Compound & Symmetry & System & experiment & Functional & Remark & Result \\
\hline
NaTl-type LiAl & - & +2.25% biaxial strain in the (110) plane & - & PBEsol & - & density of states within about 0.2 eV of the Fermi energy 0.199 states/eV per atom; average band velocity magnitude at E$_{F}$ 5.569 10⁵ m/s; direction-averaged Drude plasma frequency 3.175 eV; direction-averaged resistivity scaling figure of merit (ρ$_{0λ}$) 30.52 10⁻¹⁶ Ω m²; strain energy 5.652 meV atom⁻¹; ⟨σ$_{∥}$⟩ (tension positive) 2.559 GPa \\
h-TiAl$_{2}$ & - & -3% biaxial strain in the (100) plane & - & r2SCAN & - & density of states within about 0.2 eV of the Fermi energy 0.417 states/eV per atom; strain energy 22.92 meV atom⁻¹; ⟨σ$_{∥}$⟩ (tension positive) -8.221 GPa \\
Ga$_{5}$PN$_{3}$Sb & R3m & - & - & HSE06 & - & density of states within about 0.2 eV of the Fermi energy 0.119 states/eV per atom \\
FeAu3 & I4/mmm & - & FeAu3 (alloy, Fm-3m): ordered moment 3 μB (for Fe, SQUID magnetometry) & LDA & - & density of states within about 0.2 eV of the Fermi energy 1.162 states/eV per atom; average band velocity magnitude at E$_{F}$ 2.513 10⁵ m/s; spin polarization ratio near the Fermi energy -75.42 %; max. atomic spin moment m$_{s}$ 2.982 μ_B \\
Ca2N2H & C2/c & - & - & r2SCAN & - & density of states within about 0.2 eV of the Fermi energy 0.299 states/eV per atom \\
WZrTa2Ge2 & I4mm & on the lattice of HfZrTa2Ge2 & - & r2SCAN-L & - & density of states within about 0.2 eV of the Fermi energy 0.598 states/eV per atom \\
HfZrCS & P$\bar{6}$m2 & - & - & WC & - & density of states within about 0.2 eV of the Fermi energy 0.195 states/eV per atom \\
HfPd2Mg & P63/mmc & - & - & r2SCAN & - & density of states within about 0.2 eV of the Fermi energy 0.558 states/eV per atom \\
PdPtGe & P4/nmm & on the lattice of PdNiGe & - & MS-PBEl & - & density of states within about 0.2 eV of the Fermi energy 0.138 states/eV per atom \\
As2BiCsZn4 & P4/mmm & at 1.5 GPa & - & optB88-vdW & - & density of states within about 0.2 eV of the Fermi energy 0.147 states/eV per atom \\
Heusler Co$_{2}$MnGa & - & +0.8% uniaxial strain along [110] & unstrained Co2MnGa (L21, Fm-3m): ordered moment 3 μB (for Mn) & r2SCAN & - & density of states within about 0.2 eV of the Fermi energy 0.683 states/eV per atom; average band velocity magnitude at E$_{F}$ 2.277 10⁵ m/s; spin polarization ratio near the Fermi energy 13.86 %; max. atomic spin moment m$_{s}$ 3.014 μ_B; strain energy 0.677 meV atom⁻¹; uniaxial normal stress (compression negative) 2.128 GPa \\
VCoGe & P6$_{3}$/mmc & - & - & r2SCAN & doubtful: the average over energy may be far from the value at the Fermi level itself, and can even change the other way & density of states within about 0.2 eV of the Fermi energy 0.994 states/eV per atom \\
IrRuCu$_{2}$Al$_{4}$ & Cmm2 & - & - & r2SCAN+SOC & - & density of states within about 0.2 eV of the Fermi energy 0.331 states/eV per atom \\
AlGeSb & P-3m1 & on the lattice of GaGeSb & - & optPBE-vdW & - & density of states within about 0.2 eV of the Fermi energy 0.088 states/eV per atom \\
Pd$_{7}$Cd & Fm$\bar{3}$m & +1.2% uniaxial strain along [110] & - & r2SCAN+D3(BJ) & - & density of states within about 0.2 eV of the Fermi energy 1.331 states/eV per atom; strain energy 0.897 meV atom⁻¹; uniaxial normal stress (compression negative) 1.515 GPa \\
Zr$_{2}$AgAl & P4/mmm & - & - & OFR2 & - & density of states within about 0.2 eV of the Fermi energy 0.839 states/eV per atom; average band velocity magnitude at E$_{F}$ 3.677 10⁵ m/s \\